Computed values

Compound & Symmetry & Case & Theory & Result & experiment \\
\hline
ordered Cd$_{0.75}$Hg$_{0.25}$S & Amm2, no. 38 & - & Stillinger-Weber (force field) & volume 24.9 Å³/atom & - \\
cubic perovskite CaFeO$_{3}$ & - & - & PBEsol+SOC & magnetic moment 0.67 μB/atom & - \\
GaAl3N4 & P-4m2 & +2% biaxial strain in the (100) plane & GW (G0W0@r²SCAN) & calculated band gap 4.50 eV & Al0.75Ga0.25N (alloy, wurtzite, P63mc): band gap 5.25 eV (film, 300 K, deep-UV photoluminescence) \\
RbKNaRhH6 & P3m1 & - & HSE06 & electron effective mass 0.82 m_e & - \\